B20 RuSi, +0.5% uniaxial strain parallel to [110] by DFT-HSE06 => computed direct gap Eg,dir 0.869 eV, energy relative to the unstrained structure 0.341 meV per atom, σ_uniaxial (tensile > 0) 1.688 GPa [experimental value: unstrained RuSi (P213): band gap 0.31 eV (activated resistivity)]
Hf₄Cr (I4/m) by DFT-HSE06 (remark: without LO-TO splitting) => highest-frequency Γ mode without LO–TO splitting 244 1/cm
Cs₂PtF₄Cl₂ (I4/mmm), +2% uniaxial strain parallel to [001] by DFT-HSE06 => computed bandgap 3.64 eV
NaAlSbH (R3m) by PET-MAD-S 1.6 (machine-learned potential) => elastic stiffness constant C11 70.53 GPa, elastic stiffness constant C12 20.64 GPa, elastic stiffness constant C13 12.38 GPa, elastic stiffness constant C33 55.60 GPa, elastic stiffness constant C44 -4.21 GPa
Ta₄WMo (P4/mmm) by PET-MAD-S 1.6 (machine-learned potential) => elastic stiffness constant C44 72.81 GPa, polycrystalline Poisson's ratio ν (Hill average) 0.320, polycrystalline P-wave velocity 3.979 km s⁻¹, aggregate shear-wave velocity VS 2.047 km s⁻¹, θD^el 264.0 K
CaAlNi₄ (F4̄3m), in the CaMgNi₄ lattice by HSEsol => density of states within about 0.2 eV of the Fermi energy 0.462 states/eV per atom
HfNi₂Si₂ (I4/mmm), at a pressure of 5 GPa by DFT-HSE06 => density of states within about 0.2 eV of the Fermi energy 0.332 states/eV per atom
NaGaSTe (Cc), in the AgGaSTe lattice by DFT-PBEsol (remark: without LO-TO splitting) => highest-frequency Γ mode without LO–TO splitting 352 1/cm
Cu₂MgGeSe₄ (I4̄2m) by DFT-HSE06 => E_form -0.63 eV/atom
LuPd₂Si₂ (I4/mmm) by DFT-PBEsol => volume 16.2 Å3/atom
InGa₂N₂As (Imm2), (001) biaxial strain, ε∥ = +1.5%, ε⊥ = 0 by DFT-PBEsol => density of states within about 0.2 eV of the Fermi energy 0.160 states/eV per atom, energy relative to the unstrained structure 5.591 meV per atom, average in-plane stress (σxx + σyy)/2 (tensile > 0) 3.611 GPa
Ti₃Pd₅ (P4/mmm), ε_biax = +0.8% in the (110) plane by r2SCAN+D3(BJ)-ATM => computed bandgap 0.00 eV
MgZn₃S₃Se (P3m1), in the CdZn₃S₃Se lattice by DFT-HSE06 => computed direct gap Eg,dir 2.681 eV
Ag₂HgSnS₄ (I4̄2m) by DFT-r2SCAN => electron effective mass 0.07 m_e
AgCuGa₂O₄ (P6̄m2), at a pressure of 1.5 GPa by r2SCAN-L => volume 11.5 Å3/atom
CaSnS₂ (P4/mmm) by B3LYP => volume 25.1 Å3/atom
KAsF6 (R-3), -1.5% uniaxial strain along [0001] by DFT-PBEsol => computed bandgap 5.29 eV
Sr₂ZnCd₃Sn₂Si₂ (C2) by PET-OMat-S (machine-learned potential) => E_form -0.25 eV/atom
Ti₄C₂SnP (P6̄m2) by AM05 (remark: doubtful: it includes the strain energy of another functional's geometry) => E_form -0.96 eV/atom
MgScGe₂ (P4/mmm) by HISS => computed bandgap 0.00 eV
Hg₃Mg₃Se₅Te (P3m1) by DFT-r2SCAN => electron effective mass 0.06 m_e
SeICl (P1) by r2SCAN+D3(BJ) => volume 36.6 Å3/atom
2H-GeC by DFT-PBEsol => volume 11.9 Å3/atom
ScHfAu₂ (I4/mmm), in the ScHfIr₂ lattice by DFT-PBEsol => density of states within about 0.2 eV of the Fermi energy 0.901 states/eV per atom, average electron speed at the Fermi level 4.695 10⁵ m/s, Drude plasma energy ħω_p averaged over directions 6.000 eV, in-plane Drude plasma frequency 6.322 eV, ħω_p,c 5.299 eV, orientation-averaged ρλ product 7.345 10⁻¹⁶ Ω m²
Sr₄Br₇Cl (Pm) by DFT-r2SCAN (remark: doubtful) => hole effective mass mh* harmonically averaged over directions 1.510 m_e
LaBiO₂S (P2₁/m) by r2SCAN+D4 => volume 20.1 Å3/atom
Ba2Sr2AsBiO (Imm2) by DFT-r2SCAN => volume 32.9 Å3/atom
Cu₂MnSiSe₄ (I4̄2m), ε_biax = +1.6% in the (001) plane by DFT-r2SCAN => largest single-site spin moment (m_max) 4.451 Bohr magnetons, energy relative to the unstrained structure 2.728 meV per atom, average in-plane stress (σxx + σyy)/2 (tensile > 0) 1.254 GPa
YPtAs (P6̄m2) by vdW-DF2 => computed bandgap 0.00 eV
Ba4AsBiO (I4mm) by r2SCAN+D3(BJ)-ATM => hole effective mass mh* harmonically averaged over directions 0.299 m_e
CsCuC₂ (P4/mmm) by DFT-r2SCAN (remark: without LO-TO splitting) => highest-frequency Γ mode without LO–TO splitting 1984 1/cm [experimental value: CsCuC2 (P42/mmc): highest zone-centre phonon 1945 cm⁻¹ (powder, Raman)]
Al6P3As2Sb (P3m1) by DFT-HSE06 => computed bandgap 1.00 eV